According to DFT-PBE, orthorhombic Ca₂Sn (+1.5% shear, axes [010] and [100]) has a total energy per atom referenced to zero strain of 0.602 meV per atom and a stress in shear of 0.401 GPa.

According to RPBE, B2 RbI (under biaxial strain of -1% in the (001) plane) (remark: without LO-TO splitting) has a highest-frequency Γ mode without LO–TO splitting of 40 cm-1. Experiment gives RbI (Fm-3m) a highest zone-centre phonon of 76 cm⁻¹ (film, far-infrared transmission).

At the DFT-PBEsol level, PtPdAuCd (P2/m) (+3% biaxial strain in the (001) plane, other dimensions held) shows a mean nearest-neighbor separation of 2.861 Å, a minimum distance from Au to its nearest neighbors of 2.861 Å and a longest Au–X distance (X = first-shell neighbor) of 2.975 Å.

At the DFT-PBE level, L21 VNi₂Sn (remark: not the ground state) shows an electronic density of states near the Fermi level (within about 0.2 eV) of 1.252 states/eV per atom, a mean carrier speed at the Fermi energy of 1.924 10⁵ m/s, a spin polarization near EF of 47.89 %, an elastic tensor component C11 of 159.8 GPa, an elastic tensor component C12 of 161.6 GPa and an elastic tensor component C44 of 59.84 GPa.

According to DFT-PBE, PtNiGe₂ (Pmc2₁) has an electronic density of states near the Fermi level (within about 0.2 eV) of 0.305 states/eV per atom.

According to SevenNet-l3i5 (machine-learned potential), ZrS (P4/nmm) (under biaxial strain of -1.5% in the (001) plane) has a total energy per atom referenced to zero strain of 6.743 meV per atom and an average in-plane stress (σxx + σyy)/2 (tensile > 0) of -4.217 GPa.

At the Stillinger-Weber (force field) level, HgZnS2 (P63mc) shows a cell volume per atom of 22.3 Å³/atom.

At the HSE06@PBE level, an isolated sheet of InS (+1% in-plane biaxial strain) shows a calculated Eg of 2.68 eV.

At the MACE-MPA-0+D3(BJ) (machine-learned potential) level, YAlO3 (R32) (remark: without LO-TO splitting) shows a highest-frequency Γ mode without LO–TO splitting of 692 cm-1.

According to SCAN, calcite-type ScBO₃ (+1.2% shear, axes [0001] and [1-100]) has a total energy per atom referenced to zero strain of 0.397 meV per atom and a stress in shear of 1.043 GPa.

According to GFN1-xTB (tight binding), Si₂GeSn (P3m1) (under biaxial strain of +1.6% in the (11-20) plane) has a total energy per atom referenced to zero strain of 4.055 meV per atom and an average in-plane stress (σxx + σyy)/2 (tensile > 0) of 1.677 GPa.

According to DFT-PBE, TaW (R-3m) has a ρ of 17.21 g cm⁻³, a mean nearest-neighbor separation of 2.848 Å, an a-axis length of 2.848 Å, a length of lattice vector c of 15.04 Å and a minimum distance from W to any other atom of 2.848 Å.

According to DFT (LDA), δ2-MoN (-0.5% axial strain in the [0001] direction) has a calculated Eg of 0.00 eV. In experiments on unstrained MoN (P63mc), the band gap is 0 eV (a metal, no gap).

According to PW91, NaSn2 (I4/mmm) (on the lattice of NaIn2) has a lowest zone-center optical phonon frequency (negative if imaginary) of 27.17 cm-1.

At the PET-OMat-S (machine-learned potential) level, RbN₂ (I4/mmm) (+1.5% biaxial (100) strain at constant perpendicular cell length) (remark: without LO-TO splitting) shows a highest-frequency Γ mode without LO–TO splitting of 1932 cm-1.

According to PET-OMat-S (machine-learned potential), SnZnSSe (P3m1) has a formation energy from the elements of -0.46 eV per atom.

According to DFT-r2SCAN, Ti2CuAl3 (Cm) (+1.5% biaxial strain in the (010) plane, other dimensions held) has a mean nearest-neighbor separation of 2.704 Å, a minimum distance from Ti to its nearest neighbors of 2.714 Å and a longest Ti–X distance (X = first-shell neighbor) of 3.013 Å.

According to DFT-PBEsol, CuInS₂ (R-3m) has a formation energy from the elements of -0.37 eV per atom. Experiment gives CuInS2 (I-42d) a formation enthalpy of -221.7 kJ/mol.

According to DFT (LDA), VNbTa₂Si₂ (Amm2) (at a pressure of 6 GPa) has an a-axis length of 4.331 Å, a b-axis lattice constant of 3.339 Å, a length of lattice vector c of 12.07 Å, a ρ of 10.69 g cm⁻³ and a mean nearest-neighbor separation of 2.517 Å.

According to GW (G0W0@PBE), CaCl₂ (Fm-3m) (+2.25% shear, axes [110] and [001]) has a calculated minimum direct band gap of 7.744 eV. As measured, unstrained CaCl2 (Pnnm) has a band gap of 10.5 eV (single crystal, XPS and quantum yield).

At the PBE+D3(BJ) level, Pb₂HgI₆ (P3m1) shows a conduction-band effective mass of 0.78 m_e.

According to MACE-MPA-0 (machine-learned potential), Fe₂ZnB₂ (Cmmm) has a cell volume per atom of 9.1 Å³/atom.

According to MACE-MPA-0 (machine-learned potential), PbSrHf₂O₆ (P4/mmm) has a cell volume per atom of 14.3 Å³/atom.

At the DFT-PBE level, W₄GaAlC₂ (P-6m2) shows a cell volume per atom of 13.4 Å³/atom.

According to DFT-PBEsol, Mg5Se2Te3 (Cm) has a conduction-band effective mass of 0.17 m_e.

At the DFT-r2SCAN level, WMoN₂ (P-6m2) (+5.4% shear, axes [11-20] and [0001]) shows an electronic density of states near the Fermi level (within about 0.2 eV) of 0.437 states/eV per atom.

According to r2SCAN+SOC, SnGa (P6₃mc) has a formation energy from the elements of 0.17 eV per atom.

According to DFT-PBE, HfZr2NbO8 (Pmm2) (-1.6% uniaxial strain along [001]) has a longest Hf–X distance (X = first-shell neighbor) of 2.076 Å and an average transverse strain of 0.168 %.

According to DFT-PBE, α-cristobalite SiO2 (P41212) (remark: doubtful: it includes the strain energy of another functional's geometry) has a formation energy from the elements of -2.68 eV per atom. In experiments on it, the formation enthalpy is -3.1331 eV/atom (α-cristobalite, 298 K).

According to HSE06@PBE, Na6S5O (P31m) has a calculated Eg of 2.10 eV.

According to DFT-PBE, rock-salt NaF (Fm-3m) (+1.5% shear strain between [001] and [110]) has a mean nearest-neighbor separation of 2.358 Å, a minimum distance from Na to its nearest neighbors of 2.358 Å and a longest Na–X distance (X = first-shell neighbor) of 2.358 Å.

At the DFT-PBEsol level, Li₃Cu₄NbO₈ (C2/m) (+1.2% axial strain in the [001] direction) shows a magnetic moment of 0.12 Bohr magnetons per atom.